Computed values

Within r²SCAN, D019 Ir3Mo (+1.5% biaxial strain in the (0001) plane) is found to have a lattice constant a of 5.586 Å, a lattice constant c of 4.346 Å, a density of 19.02 g/cm³, a mean distance to the nearest neighbour of 2.705 Å, a shortest distance from Ir to its first shell of neighbours of 2.705 Å and a longest distance from Ir to its first shell of neighbours of 2.796 Å. In the lab, unstrained Ir3Mo (P63/mmc) shows a = 5.487, c = 4.385 Å (polycrystal, X-ray powder diffraction).
Cu2HfRh4Zr5 (I4mm) (+1.5% biaxial strain in the (110) plane) was studied in r²SCAN, where its lattice constant a equals 4.649 Å, its lattice constant c equals 19.52 Å, its density equals 9.243 g/cm³, its mean distance to the nearest neighbour equals 2.816 Å, its shortest distance from Cu to its first shell of neighbours equals 2.787 Å and its longest distance from Cu to its first shell of neighbours equals 3.348 Å.
Within r²SCAN, BaMg2P2 (I4/mmm) is found to have a lattice constant a of 4.231 Å, a lattice constant c of 13.42 Å, a density of 3.425 g/cm³ and a mean distance to the nearest neighbour of 2.768 Å.
Within r²SCAN, AsIn4PSb2 (R3m) is found to have a lattice constant a of 4.443 Å, a lattice constant c of 43.62 Å, a density of 5.403 g/cm³, a mean distance to the nearest neighbour of 2.677 Å, a shortest distance from In to its first shell of neighbours of 2.570 Å and a longest distance from In to its first shell of neighbours of 2.837 Å.
Sc3As2S (Immm) was studied in r²SCAN, where its lattice constant a equals 3.811 Å, its lattice constant b equals 5.394 Å, its lattice constant c equals 11.44 Å, its density equals 4.475 g/cm³, its mean distance to the nearest neighbour equals 2.694 Å and its shortest distance from Sc to its first shell of neighbours equals 2.692 Å.
Fe2O7Sb2 (C2/m) was studied in GGA-PBEsol (remark: not the ground state; doubtful), where its lattice constant a equals 6.560 Å and its β of the conventional cell equals 100.9 °.
Within r²SCAN, CdGaAsS (R3m) (+2% biaxial strain in the (0001) plane) is found to have a lattice constant a of 4.132 Å, a lattice constant c of 19.99 Å, a density of 4.873 g/cm³, a mean distance to the nearest neighbour of 2.435 Å, a shortest distance from As to its first shell of neighbours of 2.496 Å and a longest distance from As to its first shell of neighbours of 2.617 Å.
BiFO2Pb (P21/m) (-0.75% uniaxial strain along [001]) was studied in r²SCAN, where its lattice constant a equals 6.575 Å, its lattice constant b equals 3.860 Å, its lattice constant c equals 7.748 Å, its density equals 8.508 g/cm³, its mean distance to the nearest neighbour equals 2.355 Å and its shortest distance from O to its first shell of neighbours equals 2.269 Å.
Mo2S2Se4W (Cm) (+2.4% uniaxial strain along [010]) was studied in r2SCAN+D3(BJ), where its lattice constant a equals 15.89 Å, its lattice constant b equals 3.339 Å, its lattice constant c equals 7.361 Å, its density equals 7.005 g/cm³, its mean distance to the nearest neighbour equals 2.466 Å and its shortest distance from Se to its first shell of neighbours equals 2.512 Å.
AlGaS3 (Cc) was studied in r²SCAN, where its lattice constant a equals 11.27 Å, its lattice constant b equals 6.469 Å, its lattice constant c equals 7.033 Å, its density equals 2.925 g/cm³, its mean distance to the nearest neighbour equals 2.230 Å and its β of the conventional cell equals 121.3 °.
wurtzite ZnTe (P63mc) (-1.2% biaxial strain in the (0001) plane) was studied in r²SCAN, where its lattice constant a equals 4.261 Å, its lattice constant c equals 7.145 Å, its density equals 5.704 g/cm³, its mean distance to the nearest neighbour equals 2.629 Å, its shortest distance from Zn to its first shell of neighbours equals 2.629 Å and its longest distance from Zn to its first shell of neighbours equals 2.646 Å. Measurements on unstrained ZnTe (cubic, F-43m) find a density of 5.636 g/cm³ (single crystal, 298 K). Measurements on unstrained ZnTe (hexagonal high-temperature form, P63mc) find a = 4.31, c = 7.09 Å (high-temperature form, above 430 C).
WRhPtNi (I-4m2) was studied in r²SCAN, where its lattice constant a equals 3.808 Å, its lattice constant c equals 7.556 Å, its density equals 16.38 g/cm³ and its mean distance to the nearest neighbour equals 2.682 Å.